{"formula": "EuIrGe₃ (europium iridium germanide)", "sg": "I4mm, No. 107", "xc": "r2SCAN0", "a [angstrom]": 4.431, "unit cell dimension c [angstrom]": 9.989, "experiment": "a = 4.43, c = 10.041 Å (tetragonal BaNiSn3-type, powder XRD)"}
{"formula": "Tl₃VS₄ (thallium vanadium sulfide)", "sg": "I-43m, No. 217", "xc": "vdW-DF-cx", "a [angstrom]": 7.463, "experiment": "a = 7.504 Å (diffraction)"}
{"formula": "A15 Cr3Ga", "sg": "Pm-3n", "xc": "SCAN", "a [angstrom]": 4.825, "experiment": "a = 4.652 Å (diffraction)"}
{"formula": "tetragonal CsAuCl3 perovskite", "sg": "I4/mmm", "xc": "HSE06+D3", "a [angstrom]": 7.395, "unit cell dimension c [angstrom]": 10.830, "experiment": "a = 7.49, c = 10.87 Å (tetragonal perovskite superlattice)"}
{"formula": "orthorhombic lanthanum gallate", "sg": "Pnma, No. 62", "xc": "DFT-PBE", "a [angstrom]": 5.586, "b-axis length [angstrom]": 7.879, "unit cell dimension c [angstrom]": 5.560, "experiment": "a = 5.493 Å (powder XRD, on the paper's own axes)"}
{"formula": "Ta₅Ge₃ (tantalum germanide)", "sg": "I4/mcm, No. 140", "xc": "BEEF-vdW", "a [angstrom]": 6.668, "unit cell dimension c [angstrom]": 12.103, "experiment": "a = 6.599, c = 12.01 Å (α)"}
{"formula": "BaNd₂ZnO₅ (barium neodymium zinc oxide)", "sg": "I4/mcm, No. 140", "xc": "HSEsol", "a [angstrom]": 6.699, "unit cell dimension c [angstrom]": 11.443, "experiment": "a = 6.763, c = 11.542 Å (300 K, neutron and synchrotron X-ray powder diffraction)"}
{"formula": "CuAl2-type dimanganese boride", "xc": "revPBE", "a [angstrom]": 5.092, "unit cell dimension c [angstrom]": 4.189, "experiment": "a = 5.15, c = 4.21 Å (CuAl2 type (C16))"}